formula, symmetry, case, theory, result, measured
orthorhombic CuGeAsS, Pmn2_1, -, r2SCAN+rVV10, net magnetization 0.00 μB per atom, -
orthorhombic BaLu2O4, Pnma, -, HSE06, V/N 14.9 Å³/atom, -
CaFe2O4-type BaGd2O4, -, temperature: 900, "self-consistent phonons (a learned potential corrected by r2SCAN, on DFT's structure as the potential relaxed it when warm)", "minimum static SCPH frequency in the supercell at 900 K with a machine-learned potential corrected to r2SCAN 37 cm-1; SCPH static frequency of the lowest cell-doubling phonon at 900 K with an r2SCAN-corrected MLIP 37 cm-1; lowest static optical phonon frequency at Γ (SCPH, r²SCAN-corrected potential, 900 K) 45 cm-1; degree of anharmonicity at 900 K with zero-point vibrations included (SCPH, ML potential corrected to r2SCAN) 0.37; SCPH volume V at T = 900 K with an interatomic potential corrected to the r2SCAN level 16.63 Å³/atom; SCPH phonon free energy at 900 K using a machine-learned potential corrected to r2SCAN -250.8 meV/atom", -
hexagonal KHg(NO3)Cl2, P6_3/mmc, -, r2SCAN+rVV10, net magnetization 0.00 μB per atom, -
cubic AgAuZn2(1 1 0) surface, Fm-3m, -, "BEEF-vdW, on RPBE's structures", ΔE_OH* (BEEF-vdW) -0.34 eV; E_ads(Cl) from BEEF-vdW -0.98 eV; ΔE_Cl* − ΔE_OH* (BEEF-vdW) -0.64 eV, -
tetragonal Sm2BeGa2O7(1 0 0) surface, P-42_1m, -, r2SCAN, surface energy per unit area 1.34 J/m2, -
rhombohedral Tl6WO12, R-3, -, HSE06, calculated band-gap energy 1.42 eV, -
rhombohedral BaNi2(AsO4)2, R-3, -, r2SCAN+U, largest local moment 1.71 μ_B; saturation magnetisation μ_0M_s 0.00 T; FM stabilisation energy against the most favourable competing order -4 meV per magnetic atom, "ordered moment = 2 μB (for Ni, 4.2 K, neutron diffraction)"